Simulation summary

lithium cobaltate (No. 160), element: Li by r²SCAN+U, harmonic → lowest optical phonon frequency at Γ from r2SCAN+U (negative if imaginary) 184 cm^-1, highest zone-centre mode frequency from r²SCAN+U, neglecting LO–TO splitting 622 cm^-1, lowest phonon frequency at cell-doubling wave vectors (r2SCAN+U, negative if imaginary) -48 cm^-1, imaginary soft-mode frequency from r2SCAN with a Hubbard U correction (most negative value, 0 if none) -48 cm^-1, phonon ω$_{max}$ (r2SCAN+U) 710 cm^-1 [observed: LiCoO2 (rhombohedral layered, R-3m): highest zone-centre phonon = 595 cm⁻¹ (Raman spectroscopy)]
ferrous fluoride (No. 61) by harmonic phonons (r²SCAN+U, with PBEsol+U's Born charges) → lowest optical phonon frequency at Γ from r2SCAN+U (negative if imaginary) 113 cm^-1, highest zone-centre mode frequency from r²SCAN+U, neglecting LO–TO splitting 453 cm^-1, lowest phonon frequency at cell-doubling wave vectors (r2SCAN+U, negative if imaginary) 88 cm^-1, imaginary soft-mode frequency from r2SCAN with a Hubbard U correction (most negative value, 0 if none) 0 cm^-1, phonon ω$_{max}$ (r2SCAN+U) 522 cm^-1, r²SCAN+U mean phonon frequency ⟨ω⟩ 258 cm^-1 [observed: FeF2 (P42/mnm): highest zone-centre phonon = 496 cm⁻¹ (polarized Raman scattering at room temperature)]
perovskite sodium manganese trifluoride by harmonic phonons (r²SCAN+U, with PBEsol+U's Born charges) → lowest optical phonon frequency at Γ from r2SCAN+U (negative if imaginary) 18 cm^-1, highest zone-centre mode frequency from r²SCAN+U, neglecting LO–TO splitting 468 cm^-1, lowest phonon frequency at cell-doubling wave vectors (r2SCAN+U, negative if imaginary) 35 cm^-1, imaginary soft-mode frequency from r2SCAN with a Hubbard U correction (most negative value, 0 if none) 0 cm^-1, phonon ω$_{max}$ (r2SCAN+U) 494 cm^-1, r²SCAN+U mean phonon frequency ⟨ω⟩ 226 cm^-1
quadruple perovskite CaCu$_{3}$Mn$_{4}$O$_{12}$ by r²SCAN+U, harmonic → lowest optical phonon frequency at Γ from r2SCAN+U (negative if imaginary) 146 cm^-1, highest zone-centre mode frequency from r²SCAN+U, neglecting LO–TO splitting 680 cm^-1, lowest phonon frequency at cell-doubling wave vectors (r2SCAN+U, negative if imaginary) 132 cm^-1, imaginary soft-mode frequency from r2SCAN with a Hubbard U correction (most negative value, 0 if none) 0 cm^-1, phonon ω$_{max}$ (r2SCAN+U) 707 cm^-1, r²SCAN+U mean phonon frequency ⟨ω⟩ 384 cm^-1
CoVO3 (P-1) by harmonic phonons (r²SCAN+U, with PBEsol+U's Born charges) → lowest optical phonon frequency at Γ from r2SCAN+U (negative if imaginary) 158 cm^-1, highest zone-centre mode frequency from r²SCAN+U, neglecting LO–TO splitting 702 cm^-1, lowest phonon frequency at cell-doubling wave vectors (r2SCAN+U, negative if imaginary) 109 cm^-1, imaginary soft-mode frequency from r2SCAN with a Hubbard U correction (most negative value, 0 if none) 0 cm^-1, phonon ω$_{max}$ (r2SCAN+U) 772 cm^-1, r²SCAN+U mean phonon frequency ⟨ω⟩ 371 cm^-1
Li$_{3}$UO$_{4}$ (No. 139) by harmonic phonons (r²SCAN+U, with PBE+U's Born charges) → lowest optical phonon frequency at Γ from r2SCAN+U (negative if imaginary) 165 cm^-1, highest zone-centre mode frequency from r²SCAN+U, neglecting LO–TO splitting 602 cm^-1, lowest phonon frequency at cell-doubling wave vectors (r2SCAN+U, negative if imaginary) 62 cm^-1, imaginary soft-mode frequency from r2SCAN with a Hubbard U correction (most negative value, 0 if none) 0 cm^-1, phonon ω$_{max}$ (r2SCAN+U) 774 cm^-1, r²SCAN+U mean phonon frequency ⟨ω⟩ 315 cm^-1
Li$_{2}$CrF$_{6}$ (No. 136) by harmonic phonons (r²SCAN+U, with PBEsol+U's Born charges) → lowest optical phonon frequency at Γ from r2SCAN+U (negative if imaginary) -253 cm^-1, highest zone-centre mode frequency from r²SCAN+U, neglecting LO–TO splitting 710 cm^-1, lowest phonon frequency at cell-doubling wave vectors (r2SCAN+U, negative if imaginary) -251 cm^-1, imaginary soft-mode frequency from r2SCAN with a Hubbard U correction (most negative value, 0 if none) -253 cm^-1, phonon ω$_{max}$ (r2SCAN+U) 714 cm^-1
Li$_{9}$Cr$_{2}$F$_{15}$ (No. 8) by harmonic phonons (r²SCAN+U, with PBEsol+U's Born charges) → lowest optical phonon frequency at Γ from r2SCAN+U (negative if imaginary) 78 cm^-1, highest zone-centre mode frequency from r²SCAN+U, neglecting LO–TO splitting 654 cm^-1, lowest phonon frequency at cell-doubling wave vectors (r2SCAN+U, negative if imaginary) 44 cm^-1, imaginary soft-mode frequency from r2SCAN with a Hubbard U correction (most negative value, 0 if none) 0 cm^-1, phonon ω$_{max}$ (r2SCAN+U) 668 cm^-1, r²SCAN+U mean phonon frequency ⟨ω⟩ 331 cm^-1